{"formula": "cubic Na3SbTe4", "sg": "Pm-3m, no. 221", "xc": "PBEsol", "remark": "doubtful", "density of states within about 0.2 eV of the Fermi level [states/eV per atom]": 0.786}
{"formula": "tetragonal SnSrP", "sg": "P4/nmm, no. 129", "xc": "r2SCAN", "density of states within about 0.2 eV of the Fermi level [states/eV per atom]": 0.263}
{"formula": "orthorhombic AgAu7", "sg": "Pmmm, no. 47", "case": "-0.75% uniaxial strain along [001]", "xc": "PBEsol", "volume [Å³ per atom]": 16.9}
{"formula": "trigonal AlBaSiH", "sg": "P3m1, no. 156", "case": "-2.4% biaxial strain in the (0001) plane", "xc": "PBE", "volume [Å³ per atom]": 20.6}
{"formula": "tetragonal Al2InScN4", "sg": "P-42m, no. 111", "xc": "PBE", "volume [Å³ per atom]": 12.8}
{"formula": "cubic CoVSi", "sg": "F-43m, no. 216", "experiment": "CoVSi (Pnma): volume = 12.23 Å³/atom (293 K, diffraction)", "xc": "PBE", "volume [Å³ per atom]": 13.3}
{"formula": "cubic TiMg4SiO8", "sg": "F-43m, no. 216", "xc": "SCAN", "formation energy [eV per atom]": -3.18}
{"formula": "orthorhombic B5N2As3", "sg": "Imm2, no. 44", "case": "at 12 GPa", "xc": "r2SCAN", "remark": "doubtful: so small a gap may close between the k-points", "theoretical band gap [eV]": 0.09}
{"formula": "tetragonal VMnNaF6", "sg": "P42nm, no. 102", "case": "+1% biaxial strain in the (001) plane", "xc": "HSEsol", "largest spin moment on one atom [μB]": 4.636}
{"formula": "4H-silicon", "xc": "GFN1-xTB (tight binding)", "lowest optical phonon at the zone centre (negative if imaginary) [cm⁻¹]": 76.21}
{"formula": "rhombohedral ZnCsAs3O6", "sg": "R3, no. 146", "xc": "PBE0@PBE", "theoretical smallest direct gap [eV]": 5.126}
{"formula": "trigonal MgPbSSe", "sg": "P3m1, no. 156", "xc": "HSEsol", "theoretical smallest direct gap [eV]": 2.315}
{"formula": "PbCl2-type barium iodide", "experiment": "density = 5.15 g/cm³ (C23), a = 8.922, b = 5.304, c = 10.695 Å (quoted from Brackett et al., on the paper's own axes)", "xc": "PBE", "density [g/cm³]": 4.923, "mean distance to the nearest neighbour [Å]": 3.543, "lattice constant a [Å]": 8.971, "lattice constant b [Å]": 5.428, "lattice constant c [Å]": 10.84, "mean distance from the I site to its first shell of neighbours [Å]": 3.576}
{"formula": "monoclinic ScLaBr4Cl2", "sg": "Pm, no. 6", "case": "+0.75% uniaxial strain along [001]", "xc": "LDA", "electron effective mass [electron masses]": 1.76}
{"formula": "monoclinic NbVO5", "sg": "Pm, no. 6", "case": "+1.6% biaxial strain in the (001) plane", "xc": "PBEsol", "volume [Å³ per atom]": 12.6}
{"formula": "trigonal calcium nitride hydride", "sg": "P-3m1, no. 164", "case": "-3% uniaxial strain along [0001], other dimensions held", "xc": "PBEsol", "lowest optical phonon at the zone centre (negative if imaginary) [cm⁻¹]": 187.2, "mean electronic relative permittivity": 5.776}
{"formula": "monoclinic V3TiO8", "sg": "Cm, no. 8", "case": "-3.6% biaxial strain in the (001) plane, other dimensions held", "xc": "PBEsol", "density of states within about 0.4 eV of the Fermi level [states/eV per atom]": 0.406, "spin polarisation near the Fermi level [%]": 74.31, "largest spin moment on one atom [μB]": 1.022, "energy relative to the unstrained cell [meV/atom]": 48.47, "mean in-plane stress, positive in tension [GPa]": -20.20}
{"formula": "monoclinic Co2Cs2As2O7", "sg": "Cm, no. 8", "xc": "PBE+U", "formation energy [eV per atom]": -1.66}
{"formula": "3C-silicon carbide", "sg": "F-43m, no. 216", "case": "-3% uniaxial strain along [110]", "experiment": "unstrained SiC (F-43m): volume = 10.35 Å³/atom (diffraction)", "xc": "PBE", "volume [Å³ per atom]": 10.3}
{"formula": "CaCu5-type YCu5", "sg": "P6/mmm", "case": "-1.5% biaxial strain in the (0001) plane, other dimensions held", "xc": "r2SCAN", "remark": "doubtful: the average over energy may be far from the value at the Fermi level itself, and can even change the other way", "density of states within about 0.2 eV of the Fermi level [states/eV per atom]": 0.506}
{"formula": "cubic Ga3Te", "sg": "Fm-3m, no. 225", "xc": "PET-OMat-S (machine-learned potential)", "formation energy [eV per atom]": 0.12}
{"formula": "tungsten telluride", "case": "2D slab, +1.5% biaxial strain in its plane", "xc": "r2SCAN", "theoretical band gap [eV]": 0.00}
{"formula": "orthorhombic Al4TaTi", "sg": "Imma, no. 74", "case": "+1.5% uniaxial strain along [010]", "xc": "MACE-MPA-0 (machine-learned potential)", "energy relative to the unstrained cell [meV/atom]": 1.254, "uniaxial stress, positive in tension [GPa]": 1.705}
{"formula": "zinc-blende gallium(III) nitride", "sg": "F-43m, no. 216", "experiment": "band gap = 3.3 eV (zincblende, 0 K, direct)", "xc": "GW (G0W0@PBEsol)", "theoretical band gap [eV]": 2.92}
{"formula": "trigonal Ti3ZrO8", "sg": "P3m1, no. 156", "xc": "rigid-ion Morse (force field)", "volume [Å³ per atom]": 25.6}
{"formula": "rock-salt NaF", "sg": "Fm-3m", "case": "-1% uniaxial strain along [110]", "xc": "MACE-MPA-0 (machine-learned potential)", "energy relative to the unstrained cell [meV/atom]": 0.277, "uniaxial stress, positive in tension [GPa]": -0.669}
{"formula": "M'-LuTaO4", "sg": "P2/c", "case": "+1% biaxial strain in the (001) plane", "xc": "PBEsol", "longest distance from Lu to its first shell of neighbours [Å]": 2.561, "strain normal to the (001) plane [%]": -0.627}
{"formula": "tetragonal V4TiSi3", "sg": "I4/mcm, no. 140", "xc": "r2SCAN", "density of states within about 0.4 eV of the Fermi level [states/eV per atom]": 0.761}
{"formula": "orthorhombic hafnium orthosilicate", "sg": "Cmmm, no. 65", "experiment": "HfSiO4 (amorphous): band gap = 6.0 eV", "xc": "WC", "theoretical band gap [eV]": 1.84}
{"formula": "tetragonal SnTiSr2O6", "sg": "P4/mmm, no. 123", "case": "at 6 GPa", "xc": "PBEsol", "lattice constant a [Å]": 5.562, "lattice constant c [Å]": 3.949, "density [g/cm³]": 5.950, "mean distance to the nearest neighbour [Å]": 2.107, "shortest distance from Sn to its first shell of neighbours [Å]": 1.975, "longest distance from Sn to its first shell of neighbours [Å]": 2.017}
{"formula": "hexagonal La2Cl3Br3", "sg": "P-6, no. 174", "xc": "PBEsol", "volume [Å³ per atom]": 27.8}
{"formula": "rhombohedral NbTaLi2O6", "sg": "R3, no. 146", "xc": "PBE", "formation energy [eV per atom]": -2.67}